formula, symmetry, case, functional, remark, result, measured
niobium(IV) selenide, -, "2D slab, +3% uniaxial strain along the shortest lattice vector, other dimensions fixed", r2SCAN meta-GGA, -, DOS within ~0.2 eV of E_F 0.684 states/eV per atom; energy difference ΔE with respect to the unstrained lattice 7.080 meV atom⁻¹; 2D uniaxial stress σ (positive in tension) 2.284 N/m, -
tetragonal ZnHgS2, "P4/mmm, No. 123", -, DFT (PBE), -, DOS within ~0.2 eV of E_F 0.268 states/eV per atom; mean magnitude of the group velocity on the Fermi surface 6.720 10⁵ m/s, -
cubic tantalum monoarsenide, "Fm-3m, No. 225", -, DFT (PBE), -, DOS within ~0.2 eV of E_F 0.828 states/eV per atom; mean magnitude of the group velocity on the Fermi surface 5.886 10⁵ m/s; G_VRH 42.82 GPa; isotropic Young's modulus in the Voigt–Reuss–Hill (VRH) scheme 117.7 GPa; E − E(I41md) 570.6 meV atom⁻¹; VRH Poisson's ratio 0.374, -
monoclinic Sn2CuPdAg4, "Pm, No. 6", -, vdW-DF-C09, -, DOS within ~0.2 eV of E_F 0.296 states/eV per atom, -
tetragonal AlTa, "P4/mmm, No. 123", "+2% [001] uniaxial strain, lateral dimensions fixed", rSCAN, doubtful, DOS within ~0.2 eV of E_F 0.358 states/eV per atom, -
tetragonal NiCoW2, "P4/mmm, No. 123", at the lattice parameters of Fe2CoNi, DFT (PBE), -, DOS within ~0.2 eV of E_F 1.161 states/eV per atom, -
CsAgF3 perovskite, I4/mcm, "+2.25% uniaxial strain along [110], other dimensions held", DFT (PBE), -, DOS within ~0.2 eV of E_F 0.217 states/eV per atom; energy difference ΔE with respect to the unstrained lattice 0.245 meV atom⁻¹; uniaxial stress σ (positive in tension) 0.507 GPa, -
rhombohedral IrRu5, "R32, No. 155", -, rSCAN, -, DOS within ~0.2 eV of E_F 0.830 states/eV per atom, -
La2RuAlO6, P4/mmm, -, DFT-LDA, -, DOS within ~0.2 eV of E_F 0.275 states/eV per atom, -
KInHf2Se6, Amm2, at 4 GPa, DFT (PBEsol), doubtful: the cell's symmetry or starting geometry may have kept it from a lower structure, DOS within ~0.2 eV of E_F 0.249 states/eV per atom, -
monoclinic Sn7Ge, "Cm, No. 8", -, DFT (PBE), -, DOS within ~0.2 eV of E_F 0.080 states/eV per atom, -
hexagonal VWS4, "P-6m2, No. 187", -, PBE+D3(BJ), -, DOS within ~0.2 eV of E_F 0.308 states/eV per atom; spin polarization near E_F -37.02 %; maximum local spin moment 0.691 μ_B, -
orthorhombic MoTi, "Cmmm, No. 65", -, WC, -, DOS within ~0.2 eV of E_F 1.174 states/eV per atom; mean magnitude of the group velocity on the Fermi surface 4.522 10⁵ m/s, -
orthorhombic SnPbAsF, "Amm2, No. 38", -, DFT-LDA, -, DOS within ~0.2 eV of E_F 0.346 states/eV per atom; mean magnitude of the group velocity on the Fermi surface 6.218 10⁵ m/s, -
trigonal AuCu2Ag, "P3m1, No. 156", under biaxial strain of -1.2% in the (10-10) plane, PW91, -, DOS within ~0.2 eV of E_F 0.291 states/eV per atom; mean magnitude of the group velocity on the Fermi surface 11.24 10⁵ m/s, -
orthorhombic Zr4CN3, "Cmmm, No. 65", -, revTPSS, -, DOS within ~0.2 eV of E_F 0.284 states/eV per atom, -
tetragonal PtHgAs, "P4/nmm, No. 129", at 1.5 gigapascals, r2SCAN meta-GGA, doubtful, DOS within ~0.2 eV of E_F 0.437 states/eV per atom, -
bcc molybdenum, -, at 6 gigapascals, DFT (PBEsol), -, "DOS within ~0.2 eV of E_F 0.612 states/eV per atom; mean magnitude of the group velocity on the Fermi surface 8.217 10⁵ m/s; direction-averaged ω_p 9.034 eV; bulk resistivity × MFP, directional mean 5.734 10⁻¹⁶ Ω m²", "Mo (Im-3m): product of resistivity and mean free path 6.2 10⁻¹⁶ Ω m² (film, 295 K, by Fuchs' model, Fuchs-Sondheimer fit of resistivity against thickness); Mo (Im-3m) at ambient pressure: plasma energy 7.46 eV (by Drude fit to optical constants)"
cubic BiAuLi2, "F-43m, No. 216", at 7.5 gigapascals, rSCAN, -, DOS within ~0.2 eV of E_F 0.087 states/eV per atom, -
trigonal GeSi2C2Sn, "P3m1, No. 156", -, r2SCAN meta-GGA, -, DOS within ~0.2 eV of E_F 0.116 states/eV per atom, -
fcc nickel, -, -, DFT (PBE), -, DOS within ~0.2 eV of E_F 1.694 states/eV per atom; mean magnitude of the group velocity on the Fermi surface 2.796 10⁵ m/s; spin polarization near E_F -79.91 %; G_VRH 94.54 GPa; isotropic Young's modulus in the Voigt–Reuss–Hill (VRH) scheme 244.3 GPa; stiffness matrix element C12 156.7 GPa, "shear modulus 76 GPa (electroformed), Young's modulus 210 GPa (approximate), C12 147 GPa (single crystal, bulk value, ultrasonic)"
orthorhombic ZrHf2Y, "Pmm2, No. 25", "+3.6% [001] uniaxial strain, lateral dimensions fixed", DFT (PBE), -, DOS within ~0.2 eV of E_F 0.919 states/eV per atom; mean magnitude of the group velocity on the Fermi surface 2.671 10⁵ m/s; energy difference ΔE with respect to the unstrained lattice 13.32 meV atom⁻¹; uniaxial stress σ (positive in tension) 4.496 GPa, -
rhombohedral TaHfC2, "R-3m, No. 166", under biaxial strain of -1% in the (0001) plane, DFT (PBE), -, DOS within ~0.2 eV of E_F 0.223 states/eV per atom; energy difference ΔE with respect to the unstrained lattice 4.497 meV atom⁻¹; average in-plane stress (σ_xx + σ_yy)/2 (tensile > 0) -6.101 GPa, -
tetragonal ruthenium monoaluminide, "P4/mmm, No. 123", at the lattice parameters of RuNi, DFT (PBE), -, DOS within ~0.2 eV of E_F 0.981 states/eV per atom; mean magnitude of the group velocity on the Fermi surface 5.163 10⁵ m/s, -
orthorhombic Pt2Ru, "Immm, No. 71", -, DFT (PBEsol), -, DOS within ~0.2 eV of E_F 1.608 states/eV per atom; mean magnitude of the group velocity on the Fermi surface 3.340 10⁵ m/s, -
MgCuZn, Imma, -1.6% biaxial strain in the (001) plane, DFT (PBEsol), -, DOS within ~0.2 eV of E_F 0.233 states/eV per atom; energy difference ΔE with respect to the unstrained lattice 4.333 meV atom⁻¹; average in-plane stress (σ_xx + σ_yy)/2 (tensile > 0) -3.010 GPa, -
cubic NiTlCs2F6, "Fm-3m, No. 225", at 15 gigapascals, DFT (PBEsol), -, DOS within ~0.2 eV of E_F 0.125 states/eV per atom; spin polarization near E_F 88.12 %; maximum local spin moment 1.107 μ_B, -
rhombohedral TiBiO3, "R3m, No. 160", -, DFT (PBEsol), -, DOS within ~0.2 eV of E_F 0.585 states/eV per atom, -
hexagonal tantalum(IV) carbide, "P63/mmc, No. 194", -, DFT (PBE), -, DOS within ~0.2 eV of E_F 0.417 states/eV per atom; mean magnitude of the group velocity on the Fermi surface 6.534 10⁵ m/s, -
Ag3Cd, Pnnm, +1% biaxial strain in the (100) plane, DFT (PBEsol), -, DOS within ~0.2 eV of E_F 0.274 states/eV per atom; energy difference ΔE with respect to the unstrained lattice 1.535 meV atom⁻¹; average in-plane stress (σ_xx + σ_yy)/2 (tensile > 0) 1.514 GPa, -
tetragonal ZnCo6GeC2, "P4/mmm, No. 123", under biaxial strain of +1.6% in the (001) plane, r2SCAN meta-GGA, doubtful, DOS within ~0.2 eV of E_F 0.614 states/eV per atom, -
orthorhombic InCuAgIr, "Pmmm, No. 47", under biaxial strain of -2.25% in the (001) plane, r2SCAN meta-GGA, -, DOS within ~0.2 eV of E_F 0.260 states/eV per atom; mean magnitude of the group velocity on the Fermi surface 7.034 10⁵ m/s; energy difference ΔE with respect to the unstrained lattice 14.07 meV atom⁻¹; average in-plane stress (σ_xx + σ_yy)/2 (tensile > 0) -6.510 GPa, -